At the DFT (r2SCAN) level, Sr2PtAgSn2 (Pmc2_1, No. 26) shows a calculated E_g of 0.00 eV.
According to DFT (r2SCAN), RuOs (P-6m2, No. 187) has a V/N of 13.8 Å^3/atom.
At the spin-polarised G0W0@r2SCAN (with r2SCAN+U's spin-orbit coupling added) level, Na4CuO3 (Cc, No. 9) (start: r²SCAN) shows a QP gap E_g (G0W0/r2SCAN, with spin-orbit interaction) of 2.94 eV and a conduction band edge spin splitting (r2SCAN+G0W0 with SOC) of 0.20 eV.
According to r2SCAN+U, beta-FeMoO4 (C2/m, No. 12) has a resultant moment per magnetic site with spin orientations relaxed of 0.00 μ_B.
At the DFT (r2SCAN) level, YSc2O4 (Pm, No. 6) shows a net spin moment of 0.02 μB per atom.
According to DFT (r2SCAN), KMgH3 (Pm-3m, No. 221) has a decomposition energy per H2 released of 1.13 eV per molecule and a first-step weight loss due to H2 release of 0.76 %.
According to PBEsol+U+V (each end's U and V by linear response), Li2SnV3O8 (Cc) has an average voltage for full Li extraction (PBEsol+U+V) of 3.62 V.
At the hybrid DFT (HSE06) level, SrAlSiN3 (P2_1, No. 4) shows a calculated smallest valence-to-conduction band separation at the same k-point of 4.76 eV.
According to r2SCAN+U, Ca3Mo2O7 (Cc) has a bulk modulus K of 155 GPa.
At the DFT-PBEsol level, Ti3NiO (Cmcm, No. 63) shows a calculated density of 5.87 g/cc, an E_compound − E_competing phases of 8 meV/atom and a DOS at E_F of 0.74 per eV per atom.
At the DFT (r2SCAN) level, LiScSi2O6 (C2/c, No. 15) shows a V/N of 11.0 Å^3/atom. When it is measured, the volume is 11.02 Å³/atom (diffraction).
At the a test of r2SCAN+U's magnetic order (no splitting calculated) level, NaCe(SO4)2·H2O (P32) (remark: not an altermagnet) shows an average altermagnetic spin splitting (HSE06) of 0.000 eV.
According to DFT (r2SCAN), Mn4SnSb3 (P-6m2, No. 187) has a V/N of 21.4 Å^3/atom.
At the r2SCAN+rVV10 level, Rb6Au2Se(10-17) (R-3m, No. 166) (remark: perhaps lowered by a distortion) shows a surface formation energy of 0.12 J/m2.
At the DFT (r2SCAN) level, Ti3NbAl2(01-12) (P-3m1, No. 164) shows a surface formation energy of 2.14 J/m2.
According to DFT (r2SCAN), Ba3Ir2O9 (R-3c, No. 167) has a net spin moment of 0.00 μB per atom.
At the DFT (r2SCAN) level, ScHf4NbSi4 (Pm, No. 6) shows a G of 102 GPa and an elastic modulus (E) of 249 GPa.
According to r2SCAN+rVV10, zinc-blende InP(311) (F-43m, No. 216) (remark: may be polar) has a surface formation energy of 1.03 J/m2. When InP (F-43m) is measured, the surface energy is 0.86 J/m² (single crystal, (110) face, indentation bend fracture).
According to r2SCAN+D4, C6H10S (C2/c, No. 15) has a bulk modulus K of 8 GPa.
At the hybrid DFT (HSE06) level, stannite Cu2ZnSiTe4 (I-42m, No. 121) shows a calculated smallest valence-to-conduction band separation at the same k-point of 1.11 eV. In experiments on it, the band gap is 1.47 eV (stannite, 300 K, direct).
At the hybrid DFT (HSE06) level, Mg2ZnS3 (Cc, No. 9) shows a calculated smallest valence-to-conduction band separation at the same k-point of 4.16 eV.
According to DFT (r2SCAN), V2Cr2C3 (C2/m, No. 12) has a calculated density of 5.84 g/cc, an E_compound − E_competing phases of 37 meV/atom, a cohesion energy of 5.91 eV/atom and a DOS at E_F of 0.64 per eV per atom.
According to hybrid DFT (HSE06), Mg4TeSe2S (I-42m, No. 121) has a calculated E_g of 3.37 eV.
At the DFT-PBEsol level, Sc3Co2 (C2/m, No. 12) shows a bulk modulus K of 92 GPa.
At the r2SCAN+DMFT at 600 K with a fixed double counting level, Mn5Ge3 (P6_3/mcm, No. 193) shows a magnetic-ion PDOS normalized to the total DOS at the poorer DMFT gap edge (0 when the gap is absent or determined by a wide band) of 0.00 %.
According to r2SCAN+U+rVV10, Cs3CoCl5 (Pnma, No. 62) (remark: the magnetic order is undecided) has a site magnetic moment (max.) of 2.57 μ_B, a saturation magnetisation μ_0M_s of 0.00 T and an energetic preference for ferromagnetism over the lowest-lying alternative ordering of 0.0 meV per magnetic atom. Experiment gives Cs3CoCl5 (tetragonal, I4/mcm) an ordered moment of 3.2 μB (for Co, neutron diffraction).
According to hybrid DFT (HSE06), Cs2As3 (Fmmm, No. 69) has a calculated E_g of 0.95 eV.
At the r2SCAN+U level, Ba2SrY2Cu2PtO10 (C2/m, No. 12) shows a bulk modulus K of 116 GPa.
According to DFT (r2SCAN), HfCu2P2 (P-3m1, No. 164) has a calculated density of 8.03 g/cc, an E_compound − E_competing phases of -64 meV/atom, a cohesion energy of 4.90 eV/atom and a DOS at E_F of 0.10 per eV per atom.
At the DFT (r2SCAN) level, BaPtI6 (R-3, No. 148) shows an E_f of -0.81 eV/atom.
According to DFT (r2SCAN), La2Ir5B4 (Fmmm, No. 69) has a V/N of 14.5 Å^3/atom.
According to the RPA on formation and cohesion (on r2SCAN's orbitals), CuPdS2 (P4_2/mmc, No. 131) has an energy of formation from the elements within the RPA of -0.269 eV/atom and a cohesive energy E_coh from ACFDT-RPA of 3.34 eV/atom.